When InAsTe3 (P21/m, no. 11) is calculated with Boltzmann equation in r2SCAN+rVV10, the relative coherence contribution to the lattice thermal conductivity at 300 K (BTE, r2SCAN) is 18.00 % and the mean fractional phonon linewidth ⟨Γ/ω⟩ at T = 300 K from vdW-corrected r²SCAN is 4.9 %. When the (102) surface of NiPdGe2 (P21/m) (no spin) is calculated with r²SCAN, the E_surf is 1.2 J/m^2. We ran r²SCAN on BaGeWO6 (P312, no. 149) and found that its modulus of elasticity in shear is 42 GPa and its modulus of elasticity in tension is 112 GPa. We ran Boltzmann equation in the hybrid HSE06 on Mg6TiO8 (Fm-3m, no. 225) (temperature: 300) and found that its average lattice thermal conductivity at 300 K from the Boltzmann transport equation (HSE06) is 11.57 W m⁻¹ K⁻¹, its LTC in the most thermally resistive direction at 300 K from the phonon Boltzmann equation at the HSE06 level is 11.57 W m⁻¹ K⁻¹, its ratio of largest to smallest principal lattice thermal conductivity at 300 K from the phonon Boltzmann equation at the HSE06 level is 1.00, its average phonon broadening relative to mode frequency at 300 K from the BTE with the HSE06 hybrid functional is 1.60 % and its fractional contribution of the wave-like channel to κ_ph at T = 300 K (BTE, HSE06 force constants) is 6.68 %. When Ba3ZrF10 (Cmcm, no. 63) is calculated with r²SCAN, the formation enthalpy is -4.2 eV atom⁻¹. We ran r²SCAN on the (20-21) SrPd3Zn2 surface (P6/mmm, no. 191) and found that its workfunction is 3.6 eV. We ran r²SCAN on Mg6WN8Se (Pm, no. 6) and found that its volume is 13 Å^3/atom. When the (110) Zr2CO surface (C2/c, no. 15) is calculated with r²SCAN, the workfunction is 3.2 eV. We ran r²SCAN on BaSiN2 (Cmce) and found that its volume is 15 Å^3/atom. In experiments on it, the volume is 15.09 Å³/atom (150 K, diffraction). When MgS (magnesium sulfide) (Fm-3m, no. 225) (temperature: 300) is calculated with Boltzmann equation in PET-MAD, on a structure that the potential relaxed and DFT didn't, the mean LTC at 300 K (phonon Boltzmann equation, machine-learned force field) is 17.85 W m⁻¹ K⁻¹, the phonon thermal conductivity in the direction of highest conductivity at 300 K from Boltzmann transport calculations with an ML potential is 17.85 W m⁻¹ K⁻¹, the lattice contribution to the thermal conductivity at 300 K, minimized over direction (Boltzmann equation, ML interatomic potential) is 17.85 W m⁻¹ K⁻¹, the ratio of maximum to minimum directional lattice thermal conductivity at 300 K from the Boltzmann transport equation with a machine learning interatomic potential is 1.00, the average isotopically pure lattice thermal conductivity at 300 K (BTE, machine-learning potential) is 18.81 W m⁻¹ K⁻¹ and the average phonon linewidth-to-frequency ratio at 300 K from the Boltzmann transport equation with a machine-learned interatomic potential is 1.31 %. When Y4HgTe3 (R-3m, no. 166) is calculated with r2SCAN+rVV10, the compression modulus is 65 GPa. We ran r²SCAN on Ni2PdSi (Cmcm) and found that its electrical resistivity of a square nanowire 8 nm wide at 300 K (r2SCAN, with any SOC correction) is 19.8 micro-ohm cm, its τ_Drude (300 K, r2SCAN, SOC-corrected where applicable) is 19.1 fs, its r2SCAN Ziman electron-phonon resistivity at 77 K, SOC-corrected where applicable is 1.70 micro-ohm cm, its r²SCAN intraband plasma frequency with spin-orbit coupling correction, if any is 4.80 eV, its temperature coefficient of the phonon-limited resistivity at 300 K (r2SCAN, with any spin-orbit correction) is 0.371 % per K and its r2SCAN electrical resistivity anisotropy ratio (max/min, including any SOC correction) is 1.30. When zinc-blende AlAs (F-43m) is calculated with r²SCAN, the κ_ph,a (300 K, r2SCAN BTE) is 101.93 W m⁻¹ K⁻¹, the BTE-calculated b-direction phonon thermal conductivity κ_ph at 300 K in r2SCAN is 101.93 W m⁻¹ K⁻¹, the κ_L,c(300 K) from DFT (r2SCAN) + phonon BTE is 101.93 W m⁻¹ K⁻¹, the phonon MFP at 50% of cumulative κ_L at 300 K from the Boltzmann transport equation with r2SCAN is 413.2 nm, the mean κ_lat at 300 K with no phonon–isotope scattering (r2SCAN phonon BTE) is 101.93 W m⁻¹ K⁻¹ and the 4ph share of heat-carrying phonon scattering at T = 300 K in r2SCAN is 17.9 %. Measurements on AlAs (F-43m) find a thermal conductivity of 0.8 W/(cm K) (zincblende). When TaVB3 (Cmcm, no. 63) is calculated with r²SCAN, the volume is 9 Å^3/atom. When TmGaO3 (P63cm, no. 185) is calculated with HSE06, the volume is 12 Å^3/atom. We ran r²SCAN on BaThN2 (P63/mmc, no. 194) and found that its density is 8.40 g/cm³, its energy above the convex hull of competing phases is -98 meV/atom and its E_coh is 5.81 eV atom⁻¹. We ran the Boltzmann equation for a metal (r2SCAN, scaled by Ziman's formula, with PBEsol's spin-orbit correction) on LuPdGa2 (Cmcm, no. 63) and found that its r2SCAN Ziman electron-phonon resistivity at 77 K, SOC-corrected where applicable is 3.96 micro-ohm cm. When defect chalcopyrite zinc thiogallate (I-4, no. 82) (temperature: 300, grain: 20, mass of: S, mass: 67.0) is calculated with Boltzmann equation in the hybrid HSE06, with S's mass set to 67, the coherence fraction κ_C/κ_L at 300 K (HSE06 phonon BTE, one element's mass changed) is 1.00 %, the relative contribution of four-phonon processes to the scattering of heat-carrying modes at 300 K, from the HSE06 Boltzmann transport equation with the atomic mass of one element modified is 8.0 %, the MFP above which phonons carry half of the heat at 300 K (HSE06 Boltzmann transport, mass of one element altered) is 121.5 nm, the a-axis lattice thermal conductivity at 300 K (BTE, HSE06, atomic mass of one element modified) is 10.35 W m⁻¹ K⁻¹, the b-axis lattice thermal conductivity κ_lat at 300 K with mass substitution on one element (HSE06, phonon BTE) is 10.35 W m⁻¹ K⁻¹ and the c-axis κ_L at 300 K (HSE06, phonon BTE, one element's mass modified) is 14.78 W m⁻¹ K⁻¹. We ran r²SCAN on the (30-1) Sc5As2 surface (C2/c, no. 15) and found that its workfunction is 3.2 eV. When Ba4OF3 (R-3m) is calculated with r²SCAN, the net magnetization is 0.0 μB per atom. When Ba2GeTe4 (Ama2) is calculated with the Bethe-Salpeter equation (on r2SCAN's bands), the lowest singlet exciton binding energy from the Bethe–Salpeter equation is 0.117 eV and the energy of the first non-dark singlet exciton relative to the lowest singlet is 117 meV. When Li2PbSiS4 (I-42m, no. 121) is calculated with strained cells' levels (r2SCAN, without spin-orbit coupling), the electron DP constant is 1.3 eV. When CrMnB3 (Cmcm, no. 63) is calculated with r²SCAN, the formation enthalpy is -0.3 eV atom⁻¹. When orthorhombic perovskite scandium aluminate is calculated with fully quasi-harmonic phonons in HSE06 (with r2SCAN's k-mesh correction), the HSE06 fully quasi-harmonic mean linear CTE at 300 K is 7.5 ppm/°C. When ScAlO3 (Pnma) is measured, the linear thermal expansion coefficient is 9 10⁻⁶/K (283 to 1373 K, high-temperature X-ray powder diffraction). We ran r²SCAN on PmHg2Te (Cmcm, no. 63) and found that its resistivity ρ at 300 K is 58 micro-ohm cm. We ran r²SCAN on HfTi2Sn (Cmcm, no. 63) and found that its spin polarization P of the electric current (P < 0 for minority spin) is 0.00 %, its smallest principal value of the plasma frequency tensor is 1.14 eV, its plasma frequency maximized over polarization directions is 1.81 eV, its ρ_0λ is 47.6 10⁻¹⁶ Ω m², its resistivity–mean free path product along the most favorable axis is 36.5 10⁻¹⁶ Ω m² and its product of bulk resistivity and mean free path along the least favourable axis is 76.2 10⁻¹⁶ Ω m². When RbC3O3 (rubidium rhodizonate) (C2/m, no. 12) is calculated with r2SCAN+rVV10, the frequency of the highest optical mode at q = 0 neglecting LO–TO splitting is 1677 cm-1, the Raman scattering efficiency of the strongest peak in the 120–400 cm⁻¹ range is 1302.2 10⁻⁹ per cm and steradian, the peak area of the strongest Raman mode in the 120–400 cm⁻¹ region normalized to the area of the entire spectrum is 14 % and the total Raman dS/dΩ (non-LO modes, 120–400 cm⁻¹) is 2509.2 10⁻⁹ per cm and steradian. When Ni6Al2B (Fm-3m) is calculated with r²SCAN, the theoretical band gap is 0.0 eV. When the (211) Lu2BC2 surface (I4/mmm, no. 139) is calculated with r²SCAN, the E_surf is 1.7 J/m^2. When the (11-23) HgZnTeS surface (R3m, no. 160) is calculated with r²SCAN (remark: perhaps lowered by a distortion), the E_surf is 0.1 J/m^2. When Sr3MoO6 (P21/c, no. 14) is calculated with a calculation of effective masses (r2SCAN on HSE06's structure, without spin-orbit coupling), the DOS effective mass of electrons m_de is 1.31 mₑ, the hole DOS mass is 12.17 mₑ, the average effective mass of holes is 5.30 mₑ, the minimum interband spacing to the next-higher band over near-edge electron states is 0.00 eV, the smallest principal value of the conduction-band effective mass tensor is 0.91 mₑ and the effective electron mass m_n* in the direction of largest mass is 2.00 mₑ. We ran an optimally tuned hybrid with spin-orbit coupling on AgCuZnGeTe4 (I-4) and found that its theoretical band gap is 0.8 eV.